## NaTlO (P6₃mc, no. 186), (0001) plane strained biaxially by +1%
PBEsol results
mean atomic volume: 20.1 Å^3/atom

## FeNiB₂ (Pmn2₁, no. 31)
PBE results
largest Ni–ligand distance in the first coordination shell: 2.196 Å

## indium(II) telluride (InTe), two-dimensional structure
r²SCAN+D4 results
valence band maximum below the vacuum level: 5.67 eV

## Fe₂PtNi (P4mm, no. 99), ε_[001] = +1%, uniaxial
PBEsol results
unit-cell parameter a: 2.601 Å
lattice parameter c: 21.67 Å
theoretical density: 12.42 g/cm3
average distance from each atom to its closest neighbor: 2.529 Å
minimum first-shell distance around Fe: 2.490 Å
largest Fe–ligand distance in the first coordination shell: 2.665 Å

## WMoSe4, sheet
rSCAN results
remark: doubtful: it includes the strain energy of another functional's geometry
E_form: -0.67 eV per atom

## ordered Hf₀.₅Ti₀.₅SSe, two-dimensional structure
r2SCAN results
unit-cell parameter a: 3.614 Å
b lattice parameter: 6.246 Å
average distance from each atom to its closest neighbor: 2.504 Å
thickness between the outermost atoms: 3.111 Å
minimum first-shell distance around Ti: 2.448 Å
largest Ti–ligand distance in the first coordination shell: 2.574 Å

## In₂NP (P3m1, no. 156)
PBE results
theoretical density: 5.453 g/cm3
average distance from each atom to its closest neighbor: 2.292 Å
unit-cell parameter a: 3.872 Å
lattice parameter c: 6.441 Å
average In-site bond length (first coordination sphere): 2.341 Å

## SmZnSi (P4/nmm, no. 129), -4.5% strain along the [100] axis, no transverse cell relaxation
PBE results
average DOS within approximately ±0.2 eV of the Fermi level: 2.399 states/eV per atom
spin polarisation in the vicinity of the Fermi level: 95.44 %
maximum site-projected spin moment: 5.484 μ_B
ΔE vs. the undeformed cell: 16.05 meV atom⁻¹
applied uniaxial stress (σ > 0 for tension): -5.595 GPa

## HfSiC₂ (P3m1, no. 156)
PET-OMat-S+D3(BJ) (machine-learned potential) results
bulk modulus: 171 GPa

## YIn2Ga9N12 (P1), -1.5% biaxial strain in the (010) plane
MACE-MPA-0 (machine-learned potential) results
ΔE vs. the undeformed cell: 4.805 meV atom⁻¹
⟨σ_∥⟩ (tension positive): -4.091 GPa

## ordered W₀.₅Mo₀.₅SSe (P6̄m2, no. 187), (0001) plane strained biaxially by -3%
PET-OMAD-S+D3(BJ) (machine-learned potential) results
lowest Γ-point phonon frequency excluding acoustic modes (imaginary reported as negative): 37.91 cm^-1

## ordered ZnCl₁.₅Br₀.₅ (P3m1, no. 156)
PET-MAD-S 1.6+D3(BJ) (machine-learned potential) results
bulk modulus: 27 GPa

## Sr₂CaMoO₆ (Fm3̄m, no. 225)
HSE06@PBE results
computed VBM–CBM gap: 3.91 eV
measured: Sr2CaMoO6 (P21/c): optical gap = 2.7 eV (at room temperature, from the onset of optical absorption)

## RuIrSi4 (R-3m)
PBEsol results
theoretical density: 7.481 g/cm3
average distance from each atom to its closest neighbor: 2.457 Å
unit-cell parameter a: 3.831 Å
lattice parameter c: 21.26 Å
average nearest-neighbor distance at the 8-coordinate Ir site: 2.468 Å

## Ba₂MnVO₆ (Pmm2, no. 25), (001) plane strained biaxially by -1.5%
PBEsol results
remark: doubtful
ΔE vs. the undeformed cell: 4.905 meV atom⁻¹

## HgCdC2O6 (R-3)
HSE06@PBE results
computed smallest direct gap: 3.893 eV

## RbAgIn₂Br₈ (P1̄, no. 2)
PBEsol results
mean atomic volume: 30.8 Å^3/atom

## LS2 (Li₂Si₂O₅) (Ccc2, no. 37), +3% (001) biaxial strain, out-of-plane dimension fixed
PET-MAD-S 1.6 (machine-learned potential) results
ΔE vs. the undeformed cell: 12.44 meV atom⁻¹
⟨σ_∥⟩ (tension positive): 5.523 GPa

## Au2GaAlO4 (P-3m1), on the lattice of In2GaAlO4
PBE results
remark: doubtful
average DOS within approximately ±0.2 eV of the Fermi level: 0.072 states/eV per atom

## zinc-blende ZnS, (111) plane strained biaxially by +1%
PBEsol results
ΔE vs. the undeformed cell: 1.797 meV atom⁻¹
⟨σ_∥⟩ (tension positive): 1.558 GPa

## Ca₃CoNb₂O₉ (P1, no. 1)
PBE+U results
net magnetic moment μ: 0.20 μB/atom

## YInAlN₃ (P4mm, no. 99), at 6 GPa
PBEsol results
computed VBM–CBM gap: 0.00 eV

## Ga₃PAs₂ (P3m1, no. 156)
GW (G0W0@PBEsol) results
computed VBM–CBM gap: 1.22 eV

## P2FeGaO6 (R3m)
PBE+U results
net magnetic moment μ: 0.50 μB/atom